At the rigid-ion Morse (force field) level, ordered Ca0.5Sr0.5ZrO3 [Amm2, no. 38] (remark: without LO-TO splitting) shows a maximum zone-center phonon frequency (no LO-TO splitting) of 909 cm⁻¹. According to r2SCAN, an isolated sheet of ordered W0.5Mo0.5SSe (uniaxial Δa/a0 = +1.6%, with a the shortest lattice vector) (remark: without LO-TO splitting) has a maximum zone-center phonon frequency (no LO-TO splitting) of 405 cm⁻¹. According to PBEsol, Cd2HgS2Se [P3m1, no. 156] (remark: without LO-TO splitting) has a maximum zone-center phonon frequency (no LO-TO splitting) of 281 cm⁻¹. Experiment gives unstrained ZrO2 (monoclinic, P21/c) a highest zone-centre phonon of 757 cm⁻¹ (highest Raman-active mode, Raman spectroscopy). According to PBEsol, ferroelectric orthorhombic zirconium dioxide (-1% isotropic strain within the (001) plane) (remark: without LO-TO splitting) has a maximum zone-center phonon frequency (no LO-TO splitting) of 725 cm⁻¹. At the PBE level, ordered Ga0.5Al0.5N [P3m1, no. 156] (remark: without LO-TO splitting) shows a maximum zone-center phonon frequency (no LO-TO splitting) of 685 cm⁻¹. According to MACE-MPA-0 (machine-learned potential), intermetallic Ru2IrCo [P3m1, no. 156] (remark: without LO-TO splitting) has a maximum zone-center phonon frequency (no LO-TO splitting) of 238 cm⁻¹. At the PBE level, intermetallic RuRhAl2 [P4/mmm, no. 123] (remark: without LO-TO splitting) shows a maximum zone-center phonon frequency (no LO-TO splitting) of 370 cm⁻¹. At the MACE-MPA-0 (machine-learned potential) level, ordered InAs0.5Sb0.5 [P-4m2, no. 115] (remark: without LO-TO splitting) shows a maximum zone-center phonon frequency (no LO-TO splitting) of 194 cm⁻¹. According to MACE-MPA-0+D3(BJ) (machine-learned potential), ordered In0.2Ga0.4Al0.4N [R3m, no. 160] (remark: without LO-TO splitting) has a maximum zone-center phonon frequency (no LO-TO splitting) of 826 cm⁻¹. According to LDA, ordered GaP0.5Sb0.5 [P3m1, no. 156] (at a pressure of 3 GPa) (remark: without LO-TO splitting) has a maximum zone-center phonon frequency (no LO-TO splitting) of 366 cm⁻¹. According to PBE+D3(BJ), Ga4TeSe3 [P3m1] (-2% biaxial strain in the (0001) plane) (remark: without LO-TO splitting) has a maximum zone-center phonon frequency (no LO-TO splitting) of 303 cm⁻¹. At the LDA level, PbGe3 (lead germanide) [P3m1, no. 156] (remark: without LO-TO splitting) shows a maximum zone-center phonon frequency (no LO-TO splitting) of 259 cm⁻¹. Experimentally, PbTe (Fm-3m) has a highest zone-centre phonon of 31.7 cm⁻¹ (a transverse optical mode, at 300 K). At the PBE level, rock-salt lead(II) telluride (remark: without LO-TO splitting) shows a maximum zone-center phonon frequency (no LO-TO splitting) of 30 cm⁻¹. According to SevenNet-l3i5 (machine-learned potential), Pb2TiSnO6 [P4/mmm] (remark: without LO-TO splitting) has a maximum zone-center phonon frequency (no LO-TO splitting) of 733 cm⁻¹. At the r2SCAN+D3(BJ) level, CdCl2 (cadmium(II) chloride) [R-3m, no. 166] (remark: without LO-TO splitting) shows a maximum zone-center phonon frequency (no LO-TO splitting) of 232 cm⁻¹. According to MACE-MPA-0 (machine-learned potential), NbSiC2 [P3m1, no. 156] (remark: without LO-TO splitting) has a maximum zone-center phonon frequency (no LO-TO splitting) of 528 cm⁻¹.